Simulation summary

At the PBEsol level, NaSr2InI6 (space group R3) shows an elastic constant C33 of 19.01 GPa, an elastic constant C44 of 5.84 GPa, a highest zone-centre vibration of the computed cell of 129.6 cm⁻¹, a Poisson's ratio (Hill average) of 0.383, a longitudinal speed of sound in a polycrystal of 2.260 km/s and a transverse speed of sound in a polycrystal of 0.984 km/s.

According to r²SCAN+rVV10, GaSb₃Se₄Te₂ (space group R3m) has a density of states within about 0.2 eV of the Fermi level of 0.055 states/eV per atom.

At the PBEsol level, Rb₄ZnSb₂ (space group R3̄m) shows a calculated band gap of 0.80 eV.

According to PBEsol, AuZn₂ (space group C2/m) has a density of states within about 0.4 eV of the Fermi level of 0.244 states/eV per atom and a highest zone-centre vibration of the computed cell of 202.0 cm⁻¹.

At the r2SCAN level, Fe₂GaGe (space group Fm3̄m) shows a lowest optical phonon at the zone centre (negative if imaginary) of 175.0 cm⁻¹.

According to HSE12s, ordered Ba₀.₅Sr₀.₅Al₂S₂Se₂ (space group C222) has a volume of 26.5 Å³ per atom.

According to HSE06, LiFeSn₂O₆ (space group R3) (remark: not the ground state) has a lowest optical phonon at the zone centre (negative if imaginary) of 149.5 cm⁻¹.

According to PBEsol, Nb₄InC₂Se (space group P6̄m2) has a bulk modulus of 183 GPa.

At the HSE06 level, sphalerite (ZnS) (+1.6% biaxial strain in the (110) plane, other dimensions held) shows a calculated band gap of 3.11 eV. Measurements on unstrained ZnS (cubic, F-43m) find a band gap of 3.67 eV (298 K).

According to PBEsol, VTaP2 (space group Imm2) (remark: without LO-TO splitting) has a highest zone-center phonon frequency of 409 cm⁻¹.

At the PBEsol level, Al₃NP₂ (space group P3m1) (at 10 GPa) (remark: doubtful: the gap is so narrow that the bands may be crossed or inverted) shows a calculated smallest direct gap of 0.052 eV.

According to PBEsol, MgCdO2 (space group R3m) (at 2 GPa) (remark: without LO-TO splitting) has a highest zone-center phonon frequency of 573 cm⁻¹.

At the PET-MAD-S 1.6 (machine-learned potential) level, Ta (space group Im-3m) (+6.75% shear strain between [110] and [001]) shows an energy relative to the unstrained cell of 12.36 meV/atom and a shear stress of 3.455 GPa.

At the LDA level, Sc2Al3AgSe8 (space group Imm2) (remark: doubtful: the gap is so narrow that the bands may be inverted) shows a hole mass (harmonic mean over directions) of 0.369 m_e.

According to PBEsol+U, Mg₂Sr (space group I4₁/amd) has a volume of 30.5 Å³ per atom. Experiment gives Mg2Sr (P63/mmc) a volume of 31.40 Å³/atom (diffraction).

According to PET-OMAD-S+D3(BJ) (machine-learned potential), BiSeI (space group C2/m) has a lowest optical phonon at the zone centre (negative if imaginary) of 37.76 cm⁻¹.

According to r2SCAN, VW (space group Fd3̄m) has a density of states within about 0.2 eV of the Fermi level of 0.911 states/eV per atom and a mean Fermi velocity of 5.055 10⁵ m/s.

At the r2SCAN level, Rb4STe (space group R-3m) shows a lattice constant a of 5.778 Å, a lattice constant c of 28.30 Å, a density of 3.054 g/cm³ and a mean distance to the nearest neighbour of 3.433 Å.

According to PBEsol+SOC, MgV₂Te₄ (space group C2/m) has a net magnetic moment of 0.58 μB per atom.

According to HSE06, LaAuSn (space group P6₃mc) (+1% biaxial strain in the (0001) plane) has a volume of 26.3 Å³ per atom.

At the r2SCAN level, ZrPdCu (space group I4mm) shows a density of states within about 0.2 eV of the Fermi level of 0.438 states/eV per atom, a mean Fermi velocity of 4.674 10⁵ m/s, a Drude plasma energy (mean over directions) of 4.246 eV, a Drude plasma energy (in the basal plane) of 4.471 eV, a Drude plasma energy (along c) of 3.756 eV and a resistivity times mean free path, ρλ (mean over directions) of 14.44 10⁻¹⁶ Ω m².

According to r²SCAN+D3(BJ), ordered Zr₀.₇₅Ti₀.₂₅Se₀.₅Te₁.₅ (space group P2/m) (+2% biaxial strain in the (001) plane) has a lowest optical phonon at the zone centre (negative if imaginary) of 37.24 cm⁻¹.

According to r²SCAN+D3(BJ), CdSbO2F (space group P21/m) (+1% biaxial strain in the (100) plane) (remark: without LO-TO splitting) has a highest zone-center phonon frequency of 670 cm⁻¹.

At the r²SCAN+D3(BJ) level, TiMoS₃Se (space group P3m1) (+2.25% uniaxial strain along [11-20]) shows a density of states within about 0.2 eV of the Fermi level of 0.352 states/eV per atom, an energy relative to the unstrained cell of 4.712 meV/atom and a uniaxial stress, positive in tension of 3.439 GPa.